Q: What does PBE give for rhombohedral LaOF (R-3m)?
A: The calculated energy gap is 4.24 eV.

Task: estimate the HSE06 result for monoclinic SnGe2O6 (C2, no. 5) (C2 site ordering, fraction of unlike pairs = 33%).
Answer: calculated energy gap 4.33 eV

Q: What does HSE06@PBE give for AgBr (F-43m) (+1.5% biaxial strain in the (001) plane)?
A: The calculated energy gap is 2.38 eV.
Measurements on unstrained AgBr (Fm-3m) find a band gap of 2.5 eV (powder, UV-vis diffuse reflectance).

Q: What does HSE06@PBE give for CdZnSe2 (R3m) (+1% biaxial strain in the (0001) plane)?
A: The calculated energy gap is 1.69 eV.
In the lab, unstrained CdZnSe2 (alloy, F-43m) shows a band gap of 2.1 eV (experimental value quoted from Adachi's 2009 compilation).